{"compound": "C3H8ClNO4", "space_group": "P2_1/c", "system": "at a pressure of 3 GPa", "method": "PBEsol+D3(BJ)", "calculated E_gap [eV]": 6.61}
{"compound": "Pt2RuW2Si4", "space_group": "P3m1", "method": "r²SCAN", "ρ_calc [g/cm^3]": 10.89, "mean nearest-neighbor separation [Å]": 2.488, "lattice parameter a [Å]": 3.992, "c-axis length [Å]": 10.73, "Pt-site bond length averaged over the 8 nearest neighbours [Å]": 2.574}
{"compound": "Pt3Nb2", "space_group": "I4/mmm", "method": "SCAN", "electronic density of states near the Fermi level (within about 0.2 eV) [states/eV per atom]": 0.483}
{"compound": "SrHOI", "space_group": "C2/m", "method": "r²SCAN", "compression modulus [GPa]": 25}
{"compound": "Mg3HgTi4N8", "space_group": "P1", "method": "r²SCAN", "ρ_calc [g/cm^3]": 4.645, "mean nearest-neighbor separation [Å]": 1.975, "lattice parameter a [Å]": 5.294, "length of lattice vector b [Å]": 5.775, "c-axis length [Å]": 6.748, "Hg-site bond length averaged over the 4 nearest neighbours [Å]": 2.295}
{"compound": "theta-MnN", "space_group": "I4/mmm", "method": "MACE-MPA-0 (machine-learned potential)", "mean atomic volume [Å^3/atom]": 9.1}
{"compound": "Au2SnCl8", "space_group": "P-1", "method": "HSE06+D3(BJ)", "remark": "doubtful: it includes the strain energy of another functional's geometry", "enthalpy of formation [eV per atom]": -0.51}
{"compound": "GaAlCo6", "space_group": "P4/mmm", "method": "r²SCAN", "calculated E_gap [eV]": 0.00}
{"compound": "Pu3Si2", "space_group": "P4/mbm", "method": "DFT-LDA", "magnetic moment [μB per atom]": 3.15}
{"compound": "Sn2CaBaO6", "space_group": "P4/mmm", "method": "r²SCAN", "enthalpy of formation [eV per atom]": -2.43}
{"compound": "CdNa2SiSe4", "space_group": "I-42m", "method": "GGA-PBEsol", "mean atomic volume [Å^3/atom]": 27.7}
{"compound": "CrNbN", "space_group": "P4/nmm", "system": "(100) plane strained biaxially by -0.8%", "method": "GGA-PBEsol", "electronic density of states near the Fermi level (within about 0.2 eV) [states/eV per atom]": 0.382, "E_strain [meV/atom]": 2.493, "average in-plane stress (tensile positive) [GPa]": -4.479}
{"compound": "Zn6SSeTe4", "space_group": "Cm", "method": "HISS+SOC", "calculated Eg (direct) [eV]": 2.200}
{"compound": "LaCaNaBr6", "space_group": "P3", "system": "lattice parameters set to NaPbLaBr6 values", "method": "GGA-PBEsol", "compression modulus [GPa]": 31}
{"compound": "HfTiSi4C6", "space_group": "Cm", "method": "MACE-MPA-0 (machine-learned potential)", "remark": "without LO-TO splitting", "highest-frequency Γ mode without LO–TO splitting [cm^-1]": 616}
{"compound": "Pd3Ta", "space_group": "Pmmn", "system": "lattice parameters set to TaNi3 values", "method": "EAM (force field)", "shear modulus (VRH average) [GPa]": 127.9, "E_VRH [GPa]": 360.9, "ν_VRH": 0.411, "vL (polycrystal) [km/s]": 6.964, "aggregate shear-wave velocity VS [km/s]": 2.711, "elastic Debye temperature θD [K]": 400.4}
{"compound": "CuNiRu", "space_group": "Imm2", "system": "at a pressure of 2.5 GPa", "method": "r²SCAN", "lattice parameter a [Å]": 2.521, "length of lattice vector b [Å]": 3.622, "c-axis length [Å]": 7.773, "ρ_calc [g/cm^3]": 10.45, "mean nearest-neighbor separation [Å]": 2.521, "minimum first-shell distance around Ni [Å]": 2.521}
{"compound": "Si5C3", "space_group": "P-4m2", "system": "at a pressure of 1.5 GPa", "method": "GGA-PBEsol", "remark": "doubtful", "electronic density of states near the Fermi level (within about 0.2 eV) [states/eV per atom]": 0.237}
{"compound": "VKN2", "space_group": "Fd-3m", "method": "GGA-PBEsol", "effective mass of electrons [m_0]": 0.20}
{"compound": "AgLa5Se8", "space_group": "I-4", "method": "BEEF-vdW", "enthalpy of formation [eV per atom]": -1.85}
{"compound": "AlCdAgTe3", "space_group": "Cm", "system": "(001) biaxial strain, ε∥ = +1.6%, ε⊥ = 0", "method": "PET-MAD-S 1.6 (machine-learned potential)", "E_strain [meV/atom]": 4.771, "average in-plane stress (tensile positive) [GPa]": 1.428}
{"compound": "InTi7N2", "space_group": "Fm-3m", "method": "r²SCAN", "electronic density of states near the Fermi level (within about 0.2 eV) [states/eV per atom]": 1.039, "shear modulus (VRH average) [GPa]": 67.20, "E_VRH [GPa]": 177.9, "elastic modulus C11 [GPa]": 253.9, "elastic modulus C12 [GPa]": 125.7, "elastic modulus C44 [GPa]": 69.35}
{"compound": "Sn2NbS6", "space_group": "C2/m", "system": "uniaxial [001] strain of -3%", "method": "rev-vdW-DF2", "mean atomic volume [Å^3/atom]": 21.9}
{"compound": "ZnCdHg3S2Te3", "space_group": "Pm", "system": "+1% biaxial strain in the (001) plane", "method": "HSE", "calculated E_gap [eV]": 0.00}
{"compound": "HgMgSi2As4", "space_group": "C2", "method": "GGA-PBEsol", "lattice parameter a [Å]": 8.333, "length of lattice vector b [Å]": 10.87, "c-axis length [Å]": 5.893, "ρ_calc [g/cm^3]": 5.107, "mean nearest-neighbor separation [Å]": 2.430}
{"compound": "Cu3Ni2Co2", "space_group": "Imm2", "system": "uniaxial [001] strain of -1.5%", "method": "r²SCAN", "longest center-to-vertex distance in the Cu coordination polyhedron [Å]": 2.531, "average strain perpendicular to the loading direction [%]": 0.470}
{"compound": "SbInF6", "space_group": "R-3", "system": "(0001) plane strained biaxially by -2.25%", "method": "r²SCAN", "strain perpendicular to the (0001) plane [%]": 1.670}
{"compound": "InAgS2", "space_group": "R-3m", "system": "at a pressure of 4 GPa", "method": "r²SCAN", "mean atomic volume [Å^3/atom]": 19.0, "expt.": "InAgS2 (R-3m) at ambient pressure: volume = 19.76 Å³/atom (diffraction)"}
{"compound": "SrCF", "space_group": "C2/m", "system": "(001) plane strained biaxially by -3%", "method": "evGW0@r2SCAN", "calculated E_gap [eV]": 6.77}
{"compound": "Al3CuRh4", "space_group": "R-3m", "system": "uniaxial [1-100] strain of +0.5%", "method": "GGA-PBEsol", "electronic density of states near the Fermi level (within about 0.2 eV) [states/eV per atom]": 0.368, "E_strain [meV/atom]": 0.267, "applied uniaxial stress (σ > 0 for tension) [GPa]": 1.361}
{"compound": "MoHf4Ge3", "space_group": "I4/mcm", "method": "r²SCAN", "electronic density of states near the Fermi level (within about 0.4 eV) [states/eV per atom]": 0.481, "shear modulus (VRH average) [GPa]": 74.93, "E_VRH [GPa]": 194.3, "elastic modulus C11 [GPa]": 301.1, "elastic modulus C12 [GPa]": 116.6, "elastic modulus C13 [GPa]": 80.07}
{"compound": "PdIr2CoY2", "space_group": "C2/m", "method": "DFT-LDA", "remark": "not the ground state", "magnetic moment [μB per atom]": 0.24}